crystal & symmetry & system & theory & remark & highest optical phonon frequency at Γ [cm-1] & measured \\
\hline
RuCuAl$_2$ & P4/mmm, tetragonal & - & MACE-MPA-0 (machine-learned potential) & without LO-TO splitting & 357 & - \\
dihafnium silicide & I4/mcm, tetragonal & - & PBEsol & without LO-TO splitting & 355 & - \\
zinc-blende ZnS & F-43m & +1.2% biaxial strain in the (001) plane & Stillinger-Weber (force field) & without LO-TO splitting & 471 & unstrained ZnS (F-43m): highest zone-centre phonon = 277.5 cm⁻¹ (16 K, Raman scattering) \\
full-Heusler LiPd$_2$Ge & - & under uniaxial strain of -2% in the [001] direction & PET-MAD-S 1.6 (machine-learned potential) & without LO-TO splitting & 398 & - \\
calcium carbodiimide & R-3m, rhombohedral & - & PBEsol & without LO-TO splitting & 2085 & highest zone-centre phonon = 2031 cm⁻¹ (powder, IR absorption) \\
SrBi$_2$O$_6$ & P-31m, trigonal & - & PBE & without LO-TO splitting & 524 & - \\
fluorite-type strontium difluoride & - & - & PBEsol & without LO-TO splitting & 283 & highest zone-centre phonon = 383 cm⁻¹ (fluorite, 300 K) \\
cadmium germanium nitride & R-3m, rhombohedral & - & PBEsol & without LO-TO splitting & 595 & - \\
trigonal trimagnesium diantimonide & - & - & LDA & without LO-TO splitting & 251 & - \\
A15 V3Pt & Pm-3n & - & PBEsol & without LO-TO splitting & 299 & - \\
AuCu3-type YIn$_3$ & Pm-3m, cubic & (001) in-plane biaxial strain of +1%, no out-of-plane cell relaxation & PBEsol & without LO-TO splitting & 161 & - \\
AuCu3-type ScIn$_3$ & - & - & PBEsol & without LO-TO splitting & 190 & - \\
W$_2$Al$_3$ & I4/mmm, tetragonal & - & PET-OMAD-S (machine-learned potential) & without LO-TO splitting & 361 & - \\
AgCuSn$_2$ & P-3m1, trigonal & - & PBEsol & without LO-TO splitting & 207 & - \\
CuNiAl$_3$ & P3m1, trigonal & - & EAM (force field) & without LO-TO splitting & 308 & - \\
InAlNSb & R3m, rhombohedral & - & r2SCAN & without LO-TO splitting & 682 & - \\
B2 IrAl & Pm-3m, cubic & (001) in-plane biaxial strain of -1.5%, no out-of-plane cell relaxation & r2SCAN & without LO-TO splitting & 317 & - \\
TaWMoAs$_3$ & P3m1, trigonal & - & PBEsol & without LO-TO splitting & 292 & - \\
AuGa2 & Fm-3m & -1.2% uniaxial strain along [001] & CHGNet 0.3.0 (machine-learned potential) & without LO-TO splitting & 97 & - \\
epsilon-ZrH2 & I4/mmm & - & PET-OMAD-S (machine-learned potential) & without LO-TO splitting & 1250 & - \\
antifluorite dilithium selenide & Fm-3m, cubic & -2% biaxial strain parallel to (111) & PBEsol & without LO-TO splitting & 372 & - \\
CdZn$_2$SSe$_2$ & I-4m2, tetragonal & constrained to the MgZn$_2$SSe$_2$ lattice & PBEsol & without LO-TO splitting & 293 & - \\
WRu$_2$Ag & Fm-3m, cubic & - & PBEsol & without LO-TO splitting & 230 & - \\
WTiC2 & Pmm2 & - & r2SCAN & without LO-TO splitting & 642 & - \\